DFT results

Q: What does r²SCAN give for a sheet of Sn2PtS4Se2?
A: The IP is 6.57 eV.

Experiment gives Ba2CoMoO6 (Fm-3m) an ordered moment of 2 μB (for Co, 4 K, neutron diffraction).
Q: What does GGA-PBE give for double perovskite Ba₂CoMoO₆?
A: The density of states N(E) averaged over approximately EF ± 0.2 eV is 0.466 states/eV per atom, the spin polarisation near the Fermi level is -99.97 % and the largest local spin magnetic moment μ_spin is 2.587 μB.